DFT results

* EuWO4 in I41/a: HSE06+D3 (remark: D3 may have made this false) net spin moment 1.17 Bohr magnetons per atom
* Cs<sub>2</sub>AgF<sub>4</sub> in Cmce: revPBE+D3 net spin moment 0.14 Bohr magnetons per atom; vs measured: saturation moment per atom 0.1286 μB (saturation magnetization)
* cubic perovskite RbCoF<sub>3</sub>: r2SCAN+rVV10 (remark: in its own antiferromagnetic order) net spin moment 0.00 Bohr magnetons per atom
* tetragonal KO2 in I4/mmm: PBE+D3 net spin moment 0.33 Bohr magnetons per atom
* rutile CrO<sub>2</sub>: AM05 net spin moment 0.67 Bohr magnetons per atom; vs measured: saturation moment per atom 0.677 μB
* CsGdCdSe<sub>3</sub> in Cmcm: B3LYP (remark: in its own antiferromagnetic order) net spin moment 0.00 Bohr magnetons per atom
* Cs2KMnF6 in Fm-3m: PBE net spin moment 0.40 Bohr magnetons per atom
* B27-TiB: r2SCANh net spin moment 0.00 Bohr magnetons per atom
* potassium red bronze (KMo<sub>3</sub>O<sub>9</sub>): r²SCAN net spin moment 0.00 Bohr magnetons per atom
* tetragonal Mn<sub>2</sub>Sb in P4/nmm: HSE06+D3 (remark: D3 may have made this false) net spin moment 0.26 Bohr magnetons per atom; vs measured: saturation moment per atom 0.633 μB
* A15 Ti3Ir in Pm-3n: revTPSS net spin moment 0.00 Bohr magnetons per atom
* C15 LaRu2 in Fd-3m: revPBE+D3 net spin moment 0.00 Bohr magnetons per atom
* GdRh in Pm-3m: HSEsol net spin moment 3.45 Bohr magnetons per atom; vs measured: GdRh (phase not stated): saturation moment per atom 3.3 μB (4.2 K)
* B2 TiCo: HSEsol net spin moment 0.45 Bohr magnetons per atom
* β-FeB in Pnma: rev-vdW-DF2 net spin moment 0.57 Bohr magnetons per atom; vs measured: saturation moment per atom 0.56 μB (FeB type, bulk magnetic measurements)
* CuAl2-type Mn<sub>2</sub>B: BLYP (remark: in its own antiferromagnetic order) net spin moment 0.00 Bohr magnetons per atom